| Compound | Space group | Case | Theory | Remark | Result | measured |
|---|---|---|---|---|---|---|
| SnPb$_2$Mg$_2$S$_5$ | R3m, No. 160 | uniaxial strain ∥ [0001]: -2.4% | DFT-r2SCAN | - | unit-cell edge length a 3.998 Å; c-axis lattice parameter 48.65 Å; density ρ 5.490 g/cc; average nearest-neighbour interatomic distance 2.766 Å; d$_{min}$(Sn–first shell) 2.858 Å; longest center-to-vertex distance in the Sn coordination polyhedron 2.894 Å | - |
| chalcostibite CuSbS$_2$ | - | (001)-plane biaxial strain: -1.6% | DFT-HSE06 | - | unit-cell edge length a 5.970 Å; cell length b 3.746 Å; c-axis lattice parameter 14.77 Å; density ρ 5.017 g/cc; average nearest-neighbour interatomic distance 2.339 Å; d$_{min}$(Cu–first shell) 2.305 Å | CuSbS2 (Pnma): a = 6.018, b = 3.796, c = 14.495 Å (diffraction, on the paper's own axes); unstrained CuSbS2 (chalcostibite, Pnma): density 4.95 g/cm³ |
| SnTeS4 | P2/m | - | r2SCAN+D3(BJ) | - | unit-cell edge length a 5.935 Å; cell length b 3.721 Å; c-axis lattice parameter 6.471 Å; density ρ 4.353 g/cc; average nearest-neighbour interatomic distance 2.595 Å; cell angle beta (conventional cell) 90.06 deg | - |
| SnZn$_2$Se$_4$ | I-4, No. 82 | under 6 GPa | DFT-r2SCAN | - | unit-cell edge length a 5.428 Å; c-axis lattice parameter 10.87 Å; density ρ 5.863 g/cc; average nearest-neighbour interatomic distance 2.425 Å; d$_{min}$(Sn–first shell) 2.511 Å; longest center-to-vertex distance in the Sn coordination polyhedron 2.511 Å | - |
| γ-Y2Si2O7 | P21/c | - | DFT-r2SCAN | - | unit-cell edge length a 4.701 Å; cell length b 10.85 Å; c-axis lattice parameter 5.594 Å; density ρ 4.049 g/cc; average nearest-neighbour interatomic distance 1.740 Å; cell angle beta (conventional cell) 96.09 deg | density 4.04 g/cm³ (γ, theoretical (X-ray) density) |
| ordered Mg$_{0.5}$Cd$_{0.25}$Zn$_{0.25}$Se | Cm, No. 8 | (001)-plane biaxial strain: +1.6% | DFT-r2SCAN | - | unit-cell edge length a 15.73 Å; cell length b 4.255 Å; c-axis lattice parameter 7.188 Å; density ρ 4.269 g/cc; average nearest-neighbour interatomic distance 2.536 Å; d$_{min}$(Zn–first shell) 2.477 Å | - |
| CaB$_2$C$_2$ | I4/mcm, No. 140 | - | DFT-r2SCAN | - | unit-cell edge length a 5.350 Å; c-axis lattice parameter 7.415 Å; density ρ 2.683 g/cc; average nearest-neighbour interatomic distance 1.769 Å | a = 5.373, c = 7.415 Å (X-ray powder diffraction) |
| ordered LiMg$_{0.5}$Zn$_{0.5}$H$_3$ | R3, No. 146 | under 12 GPa | DFT-r2SCAN | - | unit-cell edge length a 4.564 Å; c-axis lattice parameter 12.18 Å; density ρ 2.486 g/cc; average nearest-neighbour interatomic distance 1.740 Å; d$_{min}$(Li–first shell) 1.744 Å; longest center-to-vertex distance in the Li coordination polyhedron 1.902 Å | - |
| Al6P5As | C222 | at 3 GPa | DFT-r2SCAN | - | unit-cell edge length a 5.448 Å; cell length b 16.34 Å; c-axis lattice parameter 5.448 Å; density ρ 2.683 g/cc; average nearest-neighbour interatomic distance 2.352 Å; d$_{min}$(P–first shell) 2.346 Å | - |
| Ta$_3$Se | Pm-3n, No. 223 | - | DFT-r2SCAN | - | unit-cell edge length a 5.157 Å; density ρ 15.05 g/cc; average nearest-neighbour interatomic distance 2.655 Å; mean interatomic distance between selenium and its 12 nearest neighbouring atoms 2.883 Å | - |
| In$_2$Ba | Imma, No. 74 | - | DFT-r2SCAN | - | unit-cell edge length a 5.277 Å; cell length b 8.610 Å; c-axis lattice parameter 8.613 Å; density ρ 6.229 g/cc; average nearest-neighbour interatomic distance 3.190 Å; d$_{min}$(Ba–first shell) 3.551 Å | - |
| PdV$_2$ | P4/nmm, No. 129 | under 2 GPa | DFT-r2SCAN | - | unit-cell edge length a 2.961 Å; c-axis lattice parameter 9.349 Å; density ρ 8.439 g/cc; average nearest-neighbour interatomic distance 2.561 Å; d$_{min}$(Pd–first shell) 2.575 Å; longest center-to-vertex distance in the Pd coordination polyhedron 2.978 Å | - |
| TaZrN | P4/nmm, No. 129 | - | DFT-r2SCAN | - | unit-cell edge length a 3.339 Å; c-axis lattice parameter 7.779 Å; density ρ 10.96 g/cc; average nearest-neighbour interatomic distance 2.149 Å | - |
| Sn$_2$CuAu$_2$Co | Immm, No. 71 | - | DFT-PBEsol | not the ground state | unit-cell edge length a 3.876 Å; cell length b 4.178 Å; c-axis lattice parameter 12.76 Å; density ρ 12.12 g/cc; average nearest-neighbour interatomic distance 2.655 Å; d$_{min}$(Sn–first shell) 2.712 Å | - |
| GaNiO$_3$ | P6$_3$/mmc, No. 194 | (11-20)-plane biaxial strain: -1% | DFT-PBEsol | - | unit-cell edge length a 3.119 Å; c-axis lattice parameter 11.48 Å; density ρ 5.998 g/cc; average nearest-neighbour interatomic distance 1.909 Å; d$_{min}$(O–first shell) 1.809 Å; longest center-to-vertex distance in the O coordination polyhedron 2.018 Å | - |
| Mo$_5$Ta | P2/m, No. 10 | uniaxial strain ∥ [100]: -2% | DFT-r2SCAN | - | unit-cell edge length a 4.393 Å; cell length b 4.531 Å; c-axis lattice parameter 5.263 Å; density ρ 11.53 g/cc; average nearest-neighbour interatomic distance 2.703 Å; d$_{min}$(Ta–first shell) 2.728 Å | - |